Calculations on Ga₂AlP₂As (112̄0) in P3m1, #156 (5.9 Å thick layer) with GGA-PBEsol yield an E_vac − E_VBM of 5.38 eV.

Calculations on SnSi₃Ge₄ in P4̄3m, #215 with PET-MAD-S 1.6 (machine-learned potential) yield a formation energy of 0.06 eV atom⁻¹.

Measurements on bulk CdSnAs2 (chalcopyrite, I-42d) find a band gap of 0.26 eV (298 K). With DFT-LDA, we obtain for the (11-20) surface of CdSnAs2 in R-3m (4.0 Å film) a theoretical band gap of 1.00 eV.

Calculations on molybdenum tungsten oxide (MoW₂O₉) in Cmmm, #65 with PET-OMAD-S (machine-learned potential) yield a Hill-averaged shear modulus G_H of 108.0 GPa, a Hill-averaged Young's modulus of 268.2 GPa, a frequency of the highest optical mode at Γ in the computed cell of 946.3 1/cm, a polycrystalline Poisson's ratio ν (Hill average) of 0.242, a longitudinal sound speed in the polycrystalline material of 7.522 km/s and a transverse acoustic velocity v_T in polycrystalline form of 4.391 km/s.

Calculations on a neutral platinum monovacancy (next to 6 Se) in Pt₃TeSe₅ in Cm, #8 (27-atom host supercell, chemical potentials taken from the elemental phases) with optB88-vdW (remark: doubtful: it includes the strain energy of another functional's geometry) yield a ΔE_f of 1.85 eV.

Calculations on L21 TiRu₂Al with GGA-PBEsol yield a unit cell dimension a of 6.024 Å, a density of 8.416 g cm⁻³, an average distance from each atom to its closest neighbor of 2.608 Å and a smallest interatomic separation of 2.608 Å.

When Sn (Fd-3m) is measured, the volume is 34.19 Å³/atom (diffraction). With GGA-PBEsol, we obtain for α-tin in Fd3̄m, #227 an average volume per atom of 34.9 Å³/atom.

With GGA-PBEsol, we obtain for the (11-20) surface of WC-type CrC in P-6m2 (5.3 Å film) (remark: doubtful) a theoretical band gap of 0.00 eV.